With r²SCAN, we obtain for Cd₃CoSe₂S₂ (Amm2, orthorhombic) a largest spin moment on one atom of 2.498 μB.
Calculations on the (001) surface plane of MnWO₄ (P2/c, monoclinic) (d_slab = 10.0 Å) with HSE yield a largest spin moment on one atom of 4.525 μB.
With DFT-LDA, we obtain for a sheet of CdCl2-type CoCl2 (R-3m) (2 layers) a largest spin moment on one atom of 2.451 μB.
Calculations on Y₃TiO₆ (R3, rhombohedral) with GGA-PBE yield a largest spin moment on one atom of 0.685 μB and an energy of mixing from Y2O3 and Ti2O3 in the R-3c structure of 72.39 meV/atom.
With mBJ, we obtain for a substitutional S impurity at the N site (SN) (site 4 of 4) in alpha-Si₃N₄ (1/16 substitution) a largest spin moment on one atom of 0.073 μB.
Calculations on MgCdCr₄Se₈ (F4̄3m, cubic) with mBJ yield a largest spin moment on one atom of 2.862 μB.
With r2SCAN+rVV10, we obtain for a sheet of VSn₂S₃Se₃ (Cm, monoclinic) (1-layer) a largest spin moment on one atom of 1.229 μB.
With rev-vdW-DF2, we obtain for CrAlO₂Cl₂ (Pmm2, orthorhombic) a largest spin moment on one atom of 2.808 μB.
With SCAN, we obtain for a neutral Li-on-Al antisite (site 1 of 2) in Li2AgAl3O6 (C2/m) (36-atom cell) a largest spin moment on one atom of 0.315 μB.
Calculations on a substitutional Se impurity at the Cl site (SeCl) (next to 1 Fe and 4 Li) in Li₄CuFeCl₈ (C2/m, monoclinic) (12.5% Se-doped) with GGA-PBEsol yield a largest spin moment on one atom of 2.868 μB.
With GGA-PBE, we obtain for Sb substituting for Ge in CeCu2Ge2 (I4/mmm) (1 in 10) a largest spin moment on one atom of 0.717 μB.
Calculations on a substitutional Sb impurity at the Cd site (SbCd) in zinc blende CdTe (1/16 substitution) with r2SCAN+D3(BJ) yield a largest spin moment on one atom of 0.252 μB.
With mBJ, we obtain for a substitutional Pt impurity at the Ag site (PtAg) in Ag₂O (P4₂/nnm, tetragonal) (-0.8% biaxial strain in the (001) plane, 1/16 doping) a largest spin moment on one atom of 0.510 μB.
With r²SCAN, we obtain for CuCrS2 (R3m) a largest spin moment on one atom of 2.829 μB. Experiment gives CuCrS2 (R3m) an ordered moment of 2.37 μB (for Cr, by neutron diffraction).
With GGA-PBEsol, we obtain for Na2FeO4 (Cmcm) a largest spin moment on one atom of 1.216 μB.
With r²SCAN, we obtain for double perovskite Sr₂NiMoO₆ (I4/m, tetragonal) a largest spin moment on one atom of 1.661 μB. In the lab, Sr2NiMoO6 (I4/m) shows an ordered moment of 1.92 μB (for Ni, 2 K, neutron powder diffraction).